{"compound": "Al₃B₅N₈", "space_group": "Cm", "method": "r²SCAN", "calculated band gap [eV]": 3.84}
{"compound": "NbPBr", "space_group": "P3m1", "method": "LDA (VWN)", "calculated band gap [eV]": 0.00}
{"compound": "SnGeSiTe₆", "space_group": "Cc", "method": "GGA-PBE", "calculated band gap [eV]": 0.35}
{"compound": "barium zirconium titanium oxide Ba₂ZrTiO₆", "space_group": "Amm2", "system": "(001)-plane biaxial strain: -3%", "method": "rev-vdW-DF2", "calculated band gap [eV]": 2.82, "experiment": "unstrained Ba2ZrTiO6 (alloy, Pm-3m): band gap = 3.3 eV (diffuse reflectance)"}
{"compound": "BiSbSe₂Te", "space_group": "R3m", "method": "B3LYP", "calculated band gap [eV]": 1.00, "experiment": "BiSbSe2Te (phase not stated): band gap = 0.3 eV (single crystal, approximate, bulk gap of topological insulator)"}
{"compound": "AlIn₂SbAs₂", "space_group": "P3m1", "method": "GGA-PBEsol", "calculated band gap [eV]": 0.00}
{"compound": "zinc-blende CdTe", "system": "(001)-plane biaxial strain: +1.5%", "method": "GW (G0W0@PBE)", "calculated band gap [eV]": 1.20, "experiment": "unstrained CdTe (cubic, F-43m): band gap = 1.45 eV"}
{"compound": "PbSnO2", "space_group": "P4mm", "system": "+2% uniaxial strain along [001], other dimensions held", "method": "PBE+D3", "calculated band gap [eV]": 0.81}
{"compound": "potassium beryllium arsenide K₄BeAs₂", "space_group": "R-3m", "method": "HSE06@PBE", "calculated band gap [eV]": 1.58}
{"compound": "zinc tin oxide ZnSnO₃", "space_group": "R32", "system": "(0001)-plane biaxial strain: -2.4%", "method": "GGA-PBE", "calculated band gap [eV]": 1.07, "experiment": "unstrained ZnSnO3 (R-3): optical gap = 3.7 eV (at an unstated temperature, by optical absorption)"}
{"compound": "strontium hafnium tin oxide Sr₂HfSnO₆", "space_group": "P4/mmm", "method": "HSE06@PBE", "calculated band gap [eV]": 4.47}
{"compound": "ordered Sn₀.₅Si₀.₅O₂", "space_group": "Cmmm", "system": "under biaxial strain of -4.5% in the (100) plane, other dimensions fixed", "method": "GW (G0W0@LDA)", "calculated band gap [eV]": 5.59}